Calculated properties

compound  space group  system  expt.  method  remark  room-temperature resistivity [micro-ohm cm]
Nb-Ta compound NbTa$_{2}$  No. 227  in the ZrTa$_{2}$ lattice  -  DFT (PBEsol)  -  86.2
magnesium tantalum boride (MgTa$_{3}$B$_{8}$)  No. 191  -  -  DFT (PBEsol)  -  18.1
palladium platinum germanide (PdPtGe)  No. 186  -  -  r2SCAN meta-GGA  -  7.3
ZrW2Si6  C222  -  -  DFT (PBEsol)  -  61.6
lanthanum yttrium gold germanide (LaYAuGe)  No. 38  -  -  r2SCAN meta-GGA  -  66.7
titanium niobium aluminum nitride (Ti$_{3}$NbAl$_{2}$N$_{2}$)  No. 156  -  -  DFT (PBEsol)  -  26.2
iridium ruthenium silicide (IrRuSi$_{2}$)  No. 31  -  -  r2SCAN meta-GGA  -  46.0
strontium silver iridium germanide (SrAgIrGe$_{2}$)  No. 119  -  -  DFT (PBEsol)  -  25.9
RuIr3  Pmmm  -  -  DFT (PBEsol)  -  5.7
Nb-Ta-Mo compound NbTa$_{2}$Mo  No. 216  in the NbW$_{2}$Mo lattice  -  DFT (PBEsol)  -  7.7
Zn-Cu-Al compound ZnCuAl  No. 40  in the AuCuAl lattice  -  r2SCAN meta-GGA  -  13.3
rock-salt TiN  -  -2.4% equibiaxial strain in (111)  unstrained TiN (fcc, Fm-3m): resistivity 21.7 μΩ cm (293 K)  DFT (PBEsol)  -  12.2
In  I4/mmm  -1.5% biaxial strain in the (100) plane  unstrained In (face-centered tetragonal, I4/mmm): resistivity 8.4 μΩ cm (273 K)  r2SCAN meta-GGA  -  9.5
Au4CuSi  P4/mmm  -  -  DFT (PBEsol)  doubtful: the k-mesh, or the interpolation on it, may be too coarse  12.0
Mg-Zn-In compound MgZnIn  No. 216  -  -  DFT (PBEsol)  -  5.8
TiWPtAl5  Pmm2  -  -  r2SCAN meta-GGA  -  53.4
molybdenum nickel silicide (Mo$_{2}$NiSi$_{2}$)  No. 127  -  -  r2SCAN meta-GGA  doubtful  93.1
Ta3Nb5  P4/mmm  -  -  r2SCAN meta-GGA  -  20.8
calcium scandium sulfide (CaScS$_{2}$)  No. 123  -  -  DFT (PBEsol)  -  29.0
scandium magnesium oxide (Sc$_{3}$MgO)  No. 221  in the Sc$_{3}$ZnO lattice  -  r2SCAN meta-GGA  -  22.0
W-Mo compound WMo  No. 11  -  -  r2SCAN meta-GGA  -  5.4
lanthanum aluminum silicide (La$_{2}$Al$_{3}$Si)  No. 25  -  -  r2SCAN meta-GGA  -  39.9
Pt-Cu-Al compound PtCuAl  No. 40  -  -  r2SCAN meta-GGA  -  9.6
CuAl2  Cmmm  -  CuAl2 (I4/mcm): resistivity 6.5 μΩ cm (295 K)  r2SCAN meta-GGA  -  5.4